When the (10-11) surface of 3R-CaSi2 in R-3m (16.1 Å film) is calculated with WC, the theoretical VBM–CBM gap is 0.00 eV. When bulk CaSi2 (3-layer polytype, R-3m) is measured, the band gap is 0 eV (metallic, no gap).
We ran HSE06@PBE on SnSiGeN4 in P21/m and found that its theoretical VBM–CBM gap is 3.16 eV.
When ordered Cs0.5Rb0.5W2O6 in #216 is calculated with PBE, the theoretical VBM–CBM gap is 0.00 eV.
When a sheet of ZrSn2S6 in C2/m (1 layer) is calculated with HSE06@PBE, the theoretical VBM–CBM gap is 1.93 eV.
We ran WC on the (11-20) surface of ordered GaP0.2As0.8 in #160 (6.0 Å thick) and found that its theoretical VBM–CBM gap is 0.22 eV. When bulk GaP0.2As0.8 (alloy, F-43m) is measured, the band gap is 1.62 eV (300 K).
We ran rev-vdW-DF2 on a nanosheet of rhombohedral molybdenum disulfide (2-layer) and found that its theoretical VBM–CBM gap is 1.15 eV.
When Sc2GaN3 in #139 is calculated with HSE06, the theoretical VBM–CBM gap is 1.48 eV.
We ran GLLB-SC on a sheet of WMo2S3Se3 in Cm (2 layers) and found that its theoretical VBM–CBM gap is 1.65 eV.
We ran HSE06 on the (100) surface of ScAlO3 in C2/m (12.5 Å film) and found that its theoretical VBM–CBM gap is 6.06 eV.
When NaLi2Ag2F5 in #44 is calculated with HSE06@PBE, the theoretical VBM–CBM gap is 2.77 eV.
When CeHfO4 in #123 is calculated with HSE03, the theoretical VBM–CBM gap is 3.18 eV.
When a slab model of the (0001) surface of ruthenium (ca. 11 Å thick, outermost ruthenium exchanged for platinum) is calculated with r2SCAN+rVV10, the theoretical VBM–CBM gap is 0.00 eV.
When K2PtF6 in P-3m1 is calculated with HSE06@PBE, the theoretical VBM–CBM gap is 4.68 eV.
When a nanosheet of antimony telluride in #166 (layer number N = 1) is calculated with r2SCAN, the theoretical VBM–CBM gap is 0.92 eV. When bulk Sb2Te3 (rhombohedral, R-3m) is measured, the band gap is 0.3 eV.
When the (11-20) surface of ordered CdS0.5Se0.5 in #156 (4.2 Å thick) is calculated with HSE06@PBE, the theoretical VBM–CBM gap is 3.12 eV.
We ran LDA on the (0001) surface of ScInO3 in #148 (9.7 Å thick) and found that its theoretical VBM–CBM gap is 2.67 eV.
We ran PBE+D4 on a slab model of the (100) surface of potassium tetrafluoroaluminate (around 7 Å in thickness, indices relative to the ordered structure's axes) and found that its theoretical VBM–CBM gap is 6.37 eV.
When PbBiFeTiO6 in #44 is calculated with mBJ, the theoretical VBM–CBM gap is 1.89 eV.
We ran PBE on a slab model of the (0001) surface of silicon nitride (ca. 7 Å thick) and found that its theoretical VBM–CBM gap is 1.92 eV.
When the (001) surface of lithium nitride hydride in #88 (7.4 Å thick) is calculated with PBEsol, the theoretical VBM–CBM gap is 1.00 eV.
When the (100) surface of indium oxide in #60 (4.0 Å thick) is calculated with vdW-DF-C09, the theoretical VBM–CBM gap is 0.87 eV. Measurements on bulk In2O3 (Ia-3) find a band gap of 2.61 eV (indirect).
When the (10-10) surface of wurtzite zinc sulfide (13.1 Å thick) is calculated with HSE06@PBE, the theoretical VBM–CBM gap is 3.42 eV. Experiment gives bulk ZnS (2H, P63mc) a band gap of 3.91 eV (2 K, gap at Gamma).
When a slab model of the (100) surface of TaMoGe2Si2 (around 8 Å in thickness, indices relative to the ordered structure's axes) is calculated with PBE, the theoretical VBM–CBM gap is 0.00 eV.
When the (100) surface of Cd2ZnTe3 in #119 (6.8 Å thick) is calculated with PBE+D3(BJ), the theoretical VBM–CBM gap is 1.67 eV.
We ran PBE+D3 on delafossite copper indium oxide and found that its theoretical VBM–CBM gap is 0.17 eV.
We ran PBE0@PBE on beta-gallium nitride and found that its theoretical VBM–CBM gap is 3.39 eV. In experiments on it, the band gap is 3.27 eV (zincblende, direct).
We ran PBEsol+D3 on the (11-20) surface of ordered Mg0.5Cd0.25Zn0.25O in #156 (5.1 Å thick) and found that its theoretical VBM–CBM gap is 1.58 eV.
We ran optB88-vdW on the (11-20) surface of hexagonal tungsten disilicide (7.6 Å thick) and found that its theoretical VBM–CBM gap is 0.00 eV. As measured, WSi2 (hexagonal, P6222) has a band gap of 0.4 eV (film, thermal gap from intrinsic region above 800 K, metastable phase, sheet resistivity vs temperature).
When a slab model of the (110) surface of sodium iodide (ca. 11 Å thick) is calculated with HSE06@PBE, the theoretical VBM–CBM gap is 4.10 eV.
When a nanosheet of ordered SnPtS2Te0.5Se1.5 is calculated with LAK, the theoretical VBM–CBM gap is 0.76 eV.
When the (100) surface of D022 NbAl3 in I4/mmm (5.8 Å film) is calculated with rVV10+SOC, the theoretical VBM–CBM gap is 0.00 eV. As measured, bulk NbAl3 (tI8 (Al3Ti type), I4/mmm) has a band gap of 0 eV (a metal, no gap).
When the (010) surface of NbVO5 in #8 (5.6 Å thick) is calculated with HSE06, the theoretical VBM–CBM gap is 3.13 eV.